First-principles data

BaSr₂Ga₂Si₂, film, in (010) orientation,, about 12 Å thick (on the ordered crystal's own axes) / DFT (PBEsol) / lattice parameter a 4.169 Å / lattice constant b 18.88 Å / mean nearest-neighbour (NN) spacing 2.820 Å / thickness d from the bottommost to the topmost atom 9.816 Å
Y₂NiGe (space group #11) / DFT (r2SCAN) / lattice parameter a 5.803 Å / lattice constant b 4.127 Å / unit-cell parameter c 7.733 Å / crystal density 5.904 g/cc / mean nearest-neighbour (NN) spacing 2.725 Å / angle between the a and c axes of the conventional cell 110.1 degrees
Mg₃Sc₃Rh₂ (space group #189) / DFT (r2SCAN) / lattice parameter a 7.510 Å / unit-cell parameter c 3.241 Å
InGa₃Te₄ (space group #186), Ga-site Ge (site 3 of 3), 1 in 18 / r2SCAN+D3(BJ) / lattice parameter a 4.132 Å / unit-cell parameter c 34.36 Å / avg. dopant–NN distance (4 neighbors) 2.693 Å / per-atom volume change ΔV/V0 0.043 %
UPO₄Cl (space group #63) / DFT (PBEsol) / lattice parameter a 5.212 Å / lattice constant b 11.70 Å / unit-cell parameter c 6.970 Å / crystal density 5.760 g/cc / mean nearest-neighbour (NN) spacing 1.813 Å / minimum atomic pair distance r_min 1.521 Å; vs measured: a = 5.229, b = 11.709, c = 6.999 Å (single crystal, crystal structure determination, on the paper's own axes)
NpSi₂ (space group #15) / DFT (PBEsol) / lattice parameter a 5.486 Å / lattice constant b 5.480 Å / unit-cell parameter c 7.522 Å
half-Heusler ZrNiBi, Ni-site Cu, 1 in 8 / DFT (r2SCAN) (remark: doubtful: the cell may not be fully relaxed) / lattice parameter a 6.260 Å / avg. dopant–NN distance (8 neighbors) 2.753 Å / per-atom volume change ΔV/V0 0.981 %
ScAuGa (space group #194) / DFT (r2SCAN) / lattice parameter a 4.402 Å / unit-cell parameter c 6.509 Å / crystal density 9.476 g/cc / mean nearest-neighbour (NN) spacing 2.700 Å / minimum atomic pair distance r_min 2.542 Å
Ti₃InAl₂ (space group #123), Ti-site vanadium (next to 8 Al and 4 Ti), 1 in 12 / DFT (r2SCAN) / lattice parameter a 2.872 Å / unit-cell parameter c 12.23 Å / avg. dopant–NN distance (12 neighbors) 2.810 Å / per-atom volume change ΔV/V0 -1.058 %
HfPd₂Cu (space group #59), Hf-site Zr, 1 in 8 / DFT (r2SCAN) / lattice parameter a 4.571 Å / lattice constant b 5.556 Å / unit-cell parameter c 4.828 Å / avg. dopant–NN distance (12 neighbors) 2.805 Å / per-atom volume change ΔV/V0 0.202 %
Pd₅CuSe₈ (space group #119) / DFT (r2SCAN) / lattice parameter a 7.428 Å / unit-cell parameter c 10.50 Å
W2SeTe3, sheet / DFT (r2SCAN) / lattice parameter a 3.445 Å / lattice constant b 6.269 Å / thickness d from the bottommost to the topmost atom 3.933 Å
BaPd₆Sb₄ (space group #187) / DFT (r2SCAN) / lattice parameter a 7.702 Å / unit-cell parameter c 4.356 Å
CoC₄N₂H₈O₄ (space group #12) / r2SCAN+D3(BJ) / lattice parameter a 7.559 Å / lattice constant b 8.227 Å / unit-cell parameter c 5.485 Å; vs measured: a = 7.648, b = 8.299, c = 5.494 Å (120 K, X-ray diffraction, on the paper's own axes)
Sr₂IrAuIn₄ (space group #38) / DFT (r2SCAN) / lattice parameter a 7.937 Å / lattice constant b 4.509 Å / unit-cell parameter c 11.18 Å / crystal density 8.501 g/cc / mean nearest-neighbour (NN) spacing 2.877 Å / minimum atomic pair distance r_min 2.765 Å
Pt3Ag4 (space group R3) / DFT (r2SCAN) / lattice parameter a 7.521 Å / unit-cell parameter c 6.972 Å
TiCoSi (space group P-62m), Mg substituting for Ti, 16.7% Mg / DFT (r2SCAN) / lattice parameter a 5.992 Å / unit-cell parameter c 3.717 Å / avg. dopant–NN distance (15 neighbors) 2.827 Å / per-atom volume change ΔV/V0 0.908 %
Na₃Ca₃AlSb₄ (space group #186), Ca-site Sc, 1 in 12 / DFT (r2SCAN) / lattice parameter a 10.03 Å / unit-cell parameter c 7.511 Å / avg. dopant–NN distance (14 neighbors) 3.519 Å / per-atom volume change ΔV/V0 -1.303 %
Zr₂TaNb₃N₆ (space group #6) / DFT (r2SCAN) / lattice parameter a 3.027 Å / lattice constant b 5.569 Å / unit-cell parameter c 8.021 Å
Al₆BAs₇ (space group #160) / DFT (r2SCAN) / lattice parameter a 3.937 Å / unit-cell parameter c 67.77 Å
Sn3Si4Ge7 (space group Imm2), Pb substituting for Si (site 4 of 4), 1 in 8 / DFT (r2SCAN) / lattice parameter a 4.123 Å / lattice constant b 4.126 Å / unit-cell parameter c 41.05 Å / avg. dopant–NN distance (4 neighbors) 2.675 Å / per-atom volume change ΔV/V0 2.744 %
rhombohedral Sb (space group R-3m), Co substituting for Sb, 1 in 32 / DFT (PBEsol) / lattice parameter a 4.248 Å / unit-cell parameter c 10.99 Å / avg. dopant–NN distance (6 neighbors) 2.604 Å / per-atom volume change ΔV/V0 -3.864 %
NbW₄AlN₆ (space group #156) / DFT (r2SCAN) / lattice parameter a 2.977 Å / unit-cell parameter c 18.33 Å
Ag₂GeTe₃ (space group #8) / DFT (r2SCAN) / lattice parameter a 7.773 Å / lattice constant b 13.22 Å / unit-cell parameter c 4.471 Å / crystal density 5.929 g/cc / mean nearest-neighbour (NN) spacing 2.666 Å / average nearest-neighbor distance around Ge (CN = 4) 2.662 Å